Computed values

Mg-doped polar orthorhombic ZrO2 (Pca2₁) with Mg on 3.12% of cation sites and charge-compensating vacancies on 1.56% of O sites, epitaxially strained to the (111) plane of the polar phase at +1% biaxial strain, in its own lowest-energy orientation, single Zr31MgO63 SQS by r2SCAN+rVV10 (remark: not checked against measurements) → calculated band gap E_g (counting any defect levels) 4.00 eV
monoclinic Hf0.5Zr0.5O2 of space group P21/c doped with Y (12.5% of cation sites) and Ce (6.25% of cation sites), compensated by vacancies on 3.12% of O sites, no applied stress, one SQS realization with cell contents Hf13Zr13Y4Ce2O62 by DFT-HSE06 (remark: not checked against measurements; the monoclinic phase is strongly distorted) → calculated band gap E_g (counting any defect levels) 3.91 eV
Gd-doped monoclinic Hf0.25Zr0.75O2 (P21/c) with Gd on 12.5% of cation sites and charge-compensating vacancies on 3.12% of O sites, no applied stress, one SQS realization with cell contents Zr21Hf7Gd4O62 by DFT-r2SCAN (remark: not checked against measurements; 4f levels left out) → calculated band gap E_g (counting any defect levels) 4.09 eV
Sc-doped polar orthorhombic HfO2 (Pca2₁) with Sc on 6.25% of cation sites and charge-compensating vacancies on 1.56% of O sites, (001) film, equibiaxial strain +2%, one SQS realization, cell contents Hf30Sc2O63 by DFT (LDA) (remark: not checked against measurements) → calculated band gap E_g (counting any defect levels) 3.47 eV
zinc blende AlN doped with 33.3% Gd on the cation sites, no applied stress, one SQS realization with cell contents Al32Gd16N48 by HSE06 on r2SCAN+rVV10 geometries (remark: this method missed its lab check; 4f levels left out) → calculated band gap E_g (counting any defect levels) 3.60 eV
180° domain wall on (100) in polar orthorhombic (Pca21) HfO2, with the tetragonal pattern reversed and the polar layers in register, strained across the polar axis by 0% along a and -1.5% along b by HSE06 on r2SCAN+rVV10 geometries (remark: not checked against measurements) → calculated band gap E_g (of a single domain, on the supercell's k-mesh) 6.12 eV, calculated band gap E_g (with the walls, on the supercell's k-mesh) 5.87 eV, VBM position relative to the single-domain VBM 0.19 eV, conduction band minimum relative to that of a single domain -0.07 eV
alane in No. 167 by RPBE//rev-vdW-DF2 (remark: on a k-mesh that can miss the band edges) → calculated band gap E_g 2.46 eV [expt.: optical gap = 3.72 eV (powder, UV-vis diffuse reflectance absorption edge)]
rutile TiO2 with 2 Sc for Ti and 1 O vacancy in 16 formula units, lowest arrangement found, stress-free, space group P1 by HSE06 on r2SCAN+rVV10 geometries (remark: not checked against measurements; the rutile cell can't hold a distortion that may lower it) → calculated band gap E_g 3.65 eV
t-phase Hf0.5Zr0.5O2 (P42/nmc) with 3.12% Ba (cation-site basis) and 1.56% compensating O vacancies (O-site basis), epitaxially strained to the (111) plane of the polar phase at +3% biaxial strain, in its own lowest-energy orientation, single Zr16Hf15BaO63 SQS by DFT-r2SCAN (remark: not checked against measurements; the tetragonal cell is distorted, and is tetragonal only on average) → calculated band gap E_g (counting any defect levels) 4.29 eV
P21/c ZrO2 with 3.12% of the cations replaced by Sc and 3.12% by Nb, no applied stress, one SQS realization with cell contents Zr30ScNbO64 by DFT-r2SCAN (remark: not checked against measurements) → calculated band gap E_g (counting any defect levels) 3.48 eV
rock salt AlN with Ca on 25% of the cation sites and Zr on 25% of the cation sites, stress-free, one quasi-random Al24Ca12Zr12N48 cell by HSE06 on r2SCAN+rVV10 geometries (remark: this method missed its lab check) → calculated band gap E_g (counting any defect levels) 2.44 eV
Ge-substituted Hf0.5Zr0.5O2 with the tetragonal P42/nmc structure and an Ge cation fraction of 6.25%, epitaxially strained to the (001) plane of the polar phase at 0% biaxial strain, in its own lowest-energy orientation, single Hf15Zr15Ge2O64 SQS by HSE06 on r2SCAN+rVV10 geometries (remark: not checked against measurements; the tetragonal cell is distorted, and is tetragonal only on average) → calculated band gap E_g (counting any defect levels) 6.01 eV
Mg-doped polar orthorhombic Hf0.5Zr0.5O2 (Pca2₁) with Mg on 3.12% of cation sites and charge-compensating vacancies on 1.56% of O sites, epitaxially strained to the (001) plane of the polar phase at -2% biaxial strain, in its own lowest-energy orientation, single Zr16Hf15MgO63 SQS by DFT-r2SCAN (remark: not checked against measurements) → calculated band gap E_g (counting any defect levels) 4.21 eV
wurtzite Al0.67Sc0.33N with Ga on 8.33% of the cation sites, (0001) film at -2% biaxial strain, one quasi-random Al28Sc16Ga4N48 cell by HSE06 on r2SCAN+rVV10 geometries (remark: this method missed its lab check) → calculated band gap E_g (counting any defect levels) 4.84 eV
MgO in the rock-salt structure with Be occupying 2 of the 16 Mg sites in the cell, model: one quasi-random cell, film orientation: (001), biaxial strain: +2%, space group: P1 by HSE06 on r2SCAN+rVV10 geometries (remark: not checked against measurements) → calculated band gap E_g 6.19 eV
Ca-doped polar orthorhombic HfO2 (Pca2₁) with Ca on 3.12% of cation sites and charge-compensating vacancies on 1.56% of O sites, (001) film with ε_xx = ε_yy = +2% in the film plane, one Hf31CaO63 SQS supercell, homogeneous reversal via space group Pbcm, O atoms traversing the cation planes by HSE06 on r2SCAN+rVV10 geometries → calculated band gap E_g (at the transition state) 4.65 eV
scandium-doped wurtzite GaN (25% of cation sites), (0001) film, equibiaxial strain -1%, one SQS realization, cell contents Ga36Sc12N48 by HSE06 on r2SCAN+rVV10 geometries (remark: this method missed its lab check) → calculated band gap E_g (counting any defect levels) 3.81 eV
polar orthorhombic HfO2 with Ti substituting for 6.25% of the cations, epitaxially strained to the (001) plane of the polar phase at +3% biaxial strain, in its own lowest-energy orientation, single Hf30Ti2O64 SQS by HSE06 on r2SCAN+rVV10 geometries (remark: not checked against measurements) → calculated band gap E_g (counting any defect levels) 4.79 eV
Lu-substituted AlN in the layered hexagonal phase, kept flat, with Lu at 25% cation-site occupancy, no applied stress, one SQS realization with cell contents Al36Lu12N48 by HSE06 on r2SCAN+rVV10 geometries (remark: this method missed its lab check) → calculated band gap E_g (counting any defect levels) 3.05 eV
aluminum-doped wurtzite Ga0.75Sc0.25N (16.7% of cation sites), no applied stress, one SQS realization with cell contents Ga28Sc12Al8N48 by DFT-r2SCAN (remark: the same calculation in HSE06 missed its lab check) → calculated band gap E_g (counting any defect levels) 3.16 eV
polar orthorhombic (Pca21) HfO2 with Ba on 3.12% of the cation sites and compensating vacancies on 1.56% of the O sites, (111) film at +1% biaxial strain, one quasi-random Hf31BaO63 cell, uniform polarization reversal through the tetragonal structure by HSE06 on r2SCAN+rVV10 geometries (remark: the tetragonal structure is distorted) → calculated band gap E_g (at the transition state) 5.85 eV
yttrium-doped wurtzite Al0.67Sc0.33N (8.33% of cation sites), zero stress, single Al28Sc16Y4N48 SQS, homogeneous polarization switching via the nonpolar h-BN-like phase by HSE06 on r2SCAN+rVV10 geometries → calculated band gap E_g (at the transition state) 2.39 eV
oxygen-deficient ferroelectric o-phase HfO2 (Pca2_1), uncompensated, O-site vacancy fraction 1.56%, (111) film at 0% biaxial strain, Hf32O63 cell, uniform polarization reversal with oxygen crossing the cation planes, through Pbcm by HSE06 on r2SCAN+rVV10 geometries → calculated band gap E_g (at the transition state) 3.08 eV
rock-salt GaN doped with 41.7 at.% Lu (cation basis), no applied stress, one SQS realization with cell contents Ga28Lu20N48 by DFT-PBEsol (remark: the same calculation in HSE06 missed its lab check) → calculated band gap E_g (counting any defect levels) 1.27 eV